First-principles data

| crystal | space group | case | measured | method | V/N [Å3/atom] |
|---|---|---|---|---|---|
| YReOs2Si2 | Cmmm, orthorhombic | under an applied pressure of 4.5 GPa | - | PET-OMAD-S (machine-learned potential) | 15.7 |
| rock-salt HfN | Fm-3m | - | volume 11.53 Å³/atom (diffraction) | PW91 | 11.7 |
| TiSnS4 | Imma, orthorhombic | +0.75% isotropic strain within the (100) plane | - | GGA-PBE | 22.7 |
| cubic SrF2 | Fm-3m, cubic | -1.2% isotropic strain within the (110) plane | unstrained SrF2 (Fm-3m): volume 15.54 Å³/atom (diffraction) | GGA-PBEsol | 15.8 |
| In2PSb | R3m | at 3 GPa | - | GGA-PBE | 29.8 |
| wurtzite ZnO | - | - | volume 11.80 Å³/atom (diffraction) | LDA | 11.2 |
| orthorhombic Sb2O3 | Pccn, orthorhombic | - | volume 16.50 Å³/atom (diffraction) | GGA-PBEsol | 16.3 |
| Co3Ni5B4 | Amm2, orthorhombic | under an applied pressure of 8 GPa | - | MACE-MPA-0 (machine-learned potential) | 8.5 |